DFT results

## Hg3Zn2Te5 (R3m), (11-20) surface, 6.7 Å film
r2SCAN meta-GGA results
surface energy γ: 0.20 J/m2

## Cd₂ZnS₂Te(010) (No. 8), film 6.2 angstroms in thickness
BEEF-vdW results
theoretical direct gap E_g,dir: 1.752 eV

## W₂MoGe₃Si₃ (No. 107)
DFT (PBEsol) results
second-order elastic constant C33: 440.4 GPa
second-order elastic constant C44: 181.9 GPa
polycrystalline Poisson's ratio ν (Hill average): 0.176
aggregate compressional wave velocity V_P: 6.569 km s⁻¹
polycrystalline transverse sound velocity: 4.119 km s⁻¹
Debye temperature from elastic constants: 558.9 K

## VMnFeAl (F-43m)
r2SCAN meta-GGA results
remark: doubtful
net spin moment: 0.25 μB/atom
lab value: saturation moment per atom 0.21 μB (quaternary Heusler with Fe/Mn disorder, 3 K, isothermal magnetization)

## Co5GeSi4 (P4/m), (110) surface, 13.6 Å film
r2SCAN meta-GGA results
average DOS within approximately ±0.2 eV of the Fermi level: 0.383 states/eV per atom

## L12 VIr₃, Hf on the vanadium site, sublattice concentration 1/8
HSE06 hybrid DFT results
average DOS within approximately ±0.4 eV of the Fermi level: 0.328 states/eV per atom

## Nb₂SnPb₃ (No. 43)
DFT (PBEsol) results
E_f: 0.04 eV/atom

## HfPtPd₂ (No. 63)
HSE12 results
average DOS within approximately ±0.4 eV of the Fermi level: 0.187 states/eV per atom